GaB$_{3}$N$_{3}$As (Pmm2) by PBE+D3(BJ) -> density 3.707 g/cm³, mean distance to the nearest neighbour 1.566 Å, lattice constant a 2.850 Å, lattice constant b 6.722 Å, lattice constant c 5.123 Å, mean distance from the As site to its 3 nearest neighbours 1.865 Å
Ge$_{5}$Si$_{9}$ (Cm), +3.6% shear deformation between [001] and [010] by HSE06@PBE (remark: doubtful: the k-points may have missed a band edge, or a crossing of bands) -> theoretical band gap 0.94 eV
BaCaTi2O6 (P4mm) by GGA-PBE -> shear modulus (Hill average) 35.11 GPa, Young's modulus (Hill average) 90.36 GPa, elastic constant C11 247.9 GPa, elastic constant C12 110.5 GPa, elastic constant C13 72.58 GPa
WNb$_{3}$S$_{8}$ (P-6m2), (0001)-plane biaxial strain: +1% by GFN1-xTB (tight binding) -> volume 16.8 Å³ per atom
WAg (Cmmm), P = 2.5 GPa by GGA-PBEsol -> density of states within about 0.2 eV of the Fermi level 0.652 states/eV per atom, mean Fermi velocity 5.736 10⁵ m/s
Mn$_{2}$FeNi$_{3}$ (Pmmm), +6.75% shear deformation between [010] and [100] by GGA-PBEsol (remark: doubtful) -> density of states within about 0.2 eV of the Fermi level 0.990 states/eV per atom
GdZnTl (P6$_{3}$/mmc), (0001)-plane biaxial strain: +1.6% by GGA-PBEsol -> volume 22.9 Å³ per atom
Si$_{6}$C$_{5}$Ge (Cm), (001)-plane biaxial strain: +1% by PET-OMAD-S (machine-learned potential) -> energy relative to the unstrained cell 3.220 meV/atom, mean in-plane stress, positive in tension 4.288 GPa
HfZrV$_{2}$Si$_{4}$ (Pmm2) by r²SCAN -> longest distance from Si to its first shell of neighbours 3.024 Å
Ga$_{4}$N$_{2}$PAs (I-42m), (110)-plane biaxial strain: +2% by r²SCAN -> energy relative to the unstrained cell 9.652 meV/atom, mean in-plane stress, positive in tension 4.742 GPa
WMoO$_{6}$ (Pmma) by GGA-PBE -> longest distance from O to its first shell of neighbours 1.913 Å
Sn2ZrPtS4Se4, sheet, +3% uniaxial strain in its plane, at right angles to a shortest lattice vector, other dimensions held by GGA-PBEsol -> ionization potential 5.89 eV
pyrochlore Cd$_{2}$Ta$_{2}$O$_{7}$ by LDA (remark: doubtful: it includes the strain energy of another functional's geometry) -> formation energy -2.54 eV per atom
TiTaO$_{4}$ (Cmmm), P = 15 GPa by GGA-PBEsol -> volume 10.5 Å³ per atom
Sc$_{2}$O$_{3}$ (R-3c), P = 4 GPa by GGA-PBEsol -> static dielectric constant 19.1 [measured: Sc2O3 (bixbyite, Ia-3) at ambient pressure: static permittivity 14]
tetragonal Ruddlesden-Popper Sr$_{3}$Hf$_{2}$O$_{7}$, P = 6 GPa by PET-OMat-S (machine-learned potential) -> volume 14.3 Å³ per atom
TlSbPBr (R3m), under biaxial strain of +1.6% in the (0001) plane, other dimensions fixed by GGA-PBE -> density of states within about 0.2 eV of the Fermi level 0.105 states/eV per atom
SnSb$_{2}$Te$_{4}$, two-dimensional (2D) nanosheet, biaxially strained in plane by -1.2% by GGA-PBE -> mean distance to the nearest neighbour 3.066 Å, height between the outermost atoms 11.26 Å, shortest distance from Sn to its first shell of neighbours 3.152 Å, longest distance from Sn to its first shell of neighbours 3.152 Å
Pb5CdTe6 (C2/m), -2% uniaxial strain along [100] by PET-MAD-S 1.6 (machine-learned potential) -> volume 33.7 Å³ per atom
ScAlO$_{3}$ (R32), ordered R3 structure with 43% unlike-atom pairs by SevenNet-0 (machine-learned potential) -> volume 10.3 Å³ per atom [measured: ScAlO3 (Pnma): volume 9.30 Å³/atom (293 K, diffraction)]
RbLaCrO$_{4}$ (Pbcm) by PBE+U -> volume 14.8 Å³ per atom
NbAsP (Cm) by SevenNet-0 (machine-learned potential) -> shear modulus (Hill average) 36.00 GPa, Young's modulus (Hill average) 98.14 GPa
WMoC$_{2}$ (Pmm2) by r²SCAN -> density of states within about 0.2 eV of the Fermi level 0.171 states/eV per atom, mean Fermi velocity 5.178 10⁵ m/s
InAlO$_{3}$ (R3m) by GGA-PBE -> bulk modulus 180 GPa
Y5Co15C4 (P4/mmm) by GGA-PBE -> volume 12.3 Å³ per atom
HfTiS4 (Pc) by MACE-MPA-0 (machine-learned potential) -> formation energy -1.27 eV per atom
Mo$_{2}$S$_{2}$SeTe (Pm) by vdW-DF -> hole mass (harmonic mean over directions) 3.394 m_e
Cs4BiTaCl12 (R-3m), +1% biaxial strain in the (0001) plane by GGA-PBE -> volume 37.8 Å³ per atom
SnTeO4 (Pnma) by GGA-PBE -> mean electron effective mass 1.00 electron masses
SnIn2Te4, sheet, on the lattice of SnSc2Te4 by LDA -> work function 5.18 eV
Hf$_{10}$VSb$_{5}$ (I422) by GGA-PBE -> formation energy -0.42 eV per atom
LiIn (Pm-3m) by r²SCAN -> volume 19.3 Å³ per atom [measured: LiIn (Fd-3m): volume 19.53 Å³/atom (diffraction)]